Calculated properties

[GGA-PBEsol] AuZn (Pnma) (remark: without LO-TO splitting): top optical phonon = 206 cm-1
[GGA-PBEsol] zircon-type HfSiO4, +1.5% uniaxial strain along [001] (remark: without LO-TO splitting): top optical phonon = 1003 cm-1; vs lab value: unstrained HfSiO4 (I41/amd): highest zone-centre phonon = 1018 cm⁻¹ (Raman spectroscopy)
[GGA-PBEsol] Cu3 Mo1 Ti4 (P4/mmm) (remark: without LO-TO splitting): top optical phonon = 285 cm-1
[GGA-PBEsol] Al1 H1 O3 Sr2 (I4mm), at 6 GPa (remark: without LO-TO splitting): top optical phonon = 1006 cm-1
[r²SCAN] Al1 Cl6 Cs2 Li1 (Fm-3m), at 0.5 GPa (remark: without LO-TO splitting): top optical phonon = 333 cm-1
[r²SCAN] CdSiBi2 (I-42d), +2% uniaxial strain along [100], other dimensions held (remark: without LO-TO splitting): top optical phonon = 290 cm-1
[GGA-PBEsol] Ca1 Pb1 Rh2 Tl1 (I4mm), at 5 GPa (remark: without LO-TO splitting): top optical phonon = 208 cm-1
[PET-MAD-S 1.6+D3(BJ) (machine-learned potential)] cubic TiS2, -2.25% biaxial strain in the (110) plane, other dimensions held (remark: without LO-TO splitting): top optical phonon = 417 cm-1
[GGA-PBEsol] Br4 K2 Rb1 Tl1 (P2/m), +2.4% biaxial strain in the (001) plane (remark: without LO-TO splitting): top optical phonon = 123 cm-1
[SevenNet-l3i5 (machine-learned potential)] MgNi2Ga (P4/mmm) (remark: without LO-TO splitting): top optical phonon = 330 cm-1
[HISS] Na1 O3 (P21), at 20 GPa (remark: without LO-TO splitting): top optical phonon = 1238 cm-1
[r²SCAN] Cd1 Pb2 S3 (Immm), +1.6% biaxial strain in the (001) plane (remark: without LO-TO splitting): top optical phonon = 232 cm-1
[HSE] Ba3PtO4 (I4/mmm), -1% biaxial strain in the (001) plane (remark: without LO-TO splitting): top optical phonon = 667 cm-1
[r²SCAN] Ac2 Lu2 S1 Te5 (Cm), -2.4% biaxial strain in the (010) plane (remark: without LO-TO splitting): top optical phonon = 214 cm-1
[LDA] CuC2N3 (Cmcm), +2% biaxial strain in the (010) plane (remark: doubtful: it relaxed to a cell whose proportions differ from the given one's by over 8%; without LO-TO splitting): top optical phonon = 2405 cm-1; vs lab value: unstrained CuC2N3 (Cmcm): highest zone-centre phonon = 2294 cm⁻¹ (powder, Raman and infrared spectroscopy)
[MACE-MPA-0 (machine-learned potential)] Hg4 S1 Se3 (R3m) (remark: without LO-TO splitting): top optical phonon = 225 cm-1
[PBEsol+D3(BJ)] Be6 O1 S5 (P31m), -0.8% biaxial strain in the (0001) plane (remark: without LO-TO splitting): top optical phonon = 710 cm-1
[MACE-MPA-0 (machine-learned potential)] Sn2 Te5 Zn3 (I-4m2) (remark: without LO-TO splitting): top optical phonon = 162 cm-1
[PET-OMat-S (machine-learned potential)] Mo2 Si8 Ti1 W1 (P4/mmm) (remark: without LO-TO splitting): top optical phonon = 416 cm-1
[GGA-PBEsol] Ga1 Pt1 V1 (F-43m) (remark: without LO-TO splitting): top optical phonon = 229 cm-1
[LDA] LiIrTe2 (P-3m1), +6.75% shear strain between [11-20] and [1-100] (remark: without LO-TO splitting): top optical phonon = 341 cm-1
[PET-OMAD-S (machine-learned potential)] Be1 Cd3 S2 Te2 (Fmm2) (remark: without LO-TO splitting): top optical phonon = 496 cm-1
[MACE-MPA-0 (machine-learned potential)] As3 Ga3 In2 Sb2 (Imm2) (remark: without LO-TO splitting): top optical phonon = 223 cm-1
[HSE] Au5 Ru1 (Cmmm) (remark: doubtful: the cell isn't fully relaxed; without LO-TO splitting): top optical phonon = 161 cm-1